## Cs2SnI3Br3 (Pmn21)
r2SCAN+rVV10 results
total magnetic moment per atom: 0.00 μB/atom

## F5 Pb1 Sb1 (#38)
PBE0 results
theoretical band-gap energy: 6.45 eV

## Co11 Ga15 Mn6 (#166)
r2SCAN results
ρ: 8.27 g/cc
E_coh: 3.69 eV per atom
D(E_F): 0.316 per eV per atom

## Cl6 Cs2 Sb1 Tl1 (#225)
r2SCAN results
volume: 36.2 Å^3/atom

## lithium magnesium nitride (LiMgN) (#131)
HSE06 results
theoretical band-gap energy: 3.52 eV
experiment: LiMgN (alloy, Fm-3m): band gap = 3.2 eV (photoacoustic spectroscopy)

## Ag5 Al2 Fe3 S10 (#5)
r2SCAN results
max. atomic moment: 3.50 μ_B
saturation magnetisation μ_0M_s: 0.00 T
energy change from FM to the most stable non-FM ordering: -342 meV per magnetic atom

## Ba2 Mg1 P2 (#36)
LAK results
E_f: -1.14 eV per atom

## F4 O2 V3 (#31)
r2SCAN+rVV10 results
max. atomic moment: 1.81 μ_B
saturation magnetisation μ_0M_s: 0.81 T
energy change from FM to the most stable non-FM ordering: 6 meV per magnetic atom

## BaLuCuTe3 (Cmcm)
r2SCAN+rVV10 results
E_f: -1.42 eV per atom

## Bi2 Ca1 (#70)
a learned potential, on a structure that the potential relaxed and DFT didn't results
V_MLIP (MLIP-relaxed geometry, not DFT-relaxed): 31.98 Å^3/atom
formation energy from a machine-learning potential on its own relaxed structure without DFT relaxation: -0.548 eV per atom
ML-potential decomposition energy (negative if stable, structure relaxed by the potential and not by DFT): 59 meV/atom
experiment: Bi2 Ca1 (Cmcm): volume = 30.82 Å³/atom (diffraction)

## SnI2 (C2/m)
r2SCAN+rVV10 results
ρ: 5.38 g/cc
energy relative to the most stable decomposition products: -182 meV/atom
E_coh: 2.64 eV per atom
experiment: density = 5.28 g/cm³ (monoclinic), cohesive energy = 2.27 eV per atom (heats of formation)

## (111)-oriented cubic disilver oxide surface
PBE results
IP: 5.43 eV